Compound	Space group	Case	Method	Remark	Result	experimental value
In	I4/mmm	+1.5% biaxial strain in the (100) plane	r2SCAN+SOC	-	average DOS within approximately ±0.2 eV of the Fermi level 0.404 states/eV per atom; ⟨vF⟩ 16.33 10⁵ m/s; unscreened plasma energy averaged over polarisation directions 10.43 eV; ρ × λ (directional average) 7.570 10⁻¹⁶ Ω m²; average in-plane stress (tensile positive) 1.030 GPa	unstrained In (I4/mmm): plasma energy 10.9 eV (unrestricted Drude plus two-Lorentz fit)
Au₂ZnGeTe₄	#121	-	TASK	-	average DOS within approximately ±0.2 eV of the Fermi level 0.076 states/eV per atom	-
BaSrCaFeS6	F-43m	-	DFT-PBEsol	-	average DOS within approximately ±0.2 eV of the Fermi level 0.721 states/eV per atom; spin polarisation in the vicinity of the Fermi level -41.93 %; largest local spin magnetic moment μ_spin 1.941 Bohr magnetons	-
Zr₂VAl₃	#166	-1.2% uniaxial strain along [0001]	TM	-	average DOS within approximately ±0.2 eV of the Fermi level 0.900 states/eV per atom; spin polarisation in the vicinity of the Fermi level -8.46 %; largest local spin magnetic moment μ_spin 0.493 Bohr magnetons	-
Sc₃InO	#221	-	LDA+U+SOC	-	average DOS within approximately ±0.2 eV of the Fermi level 0.663 states/eV per atom	-
Cr2Co	Fd-3m	-1% biaxial strain in the (111) plane	mBEEF	doubtful: the average over energy may be far from the value at the Fermi level itself, and can even change the other way	average DOS within approximately ±0.2 eV of the Fermi level 0.857 states/eV per atom	-
Ru₂Co₂Ni	#10	-3% biaxial strain in the (001) plane	hybrid DFT (HSE06)	-	average DOS within approximately ±0.2 eV of the Fermi level 0.435 states/eV per atom; spin polarisation in the vicinity of the Fermi level -0.87 %; largest local spin magnetic moment μ_spin 2.219 Bohr magnetons	-
ZrAl	#123	-	BEEF-vdW	-	average DOS within approximately ±0.2 eV of the Fermi level 0.759 states/eV per atom; ⟨vF⟩ 4.813 10⁵ m/s; unscreened plasma energy averaged over polarisation directions 5.256 eV; ħω_p,ab 5.579 eV; Drude ħω_p (c-axis component) 4.542 eV; ρ × λ (directional average) 9.684 10⁻¹⁶ Ω m²	-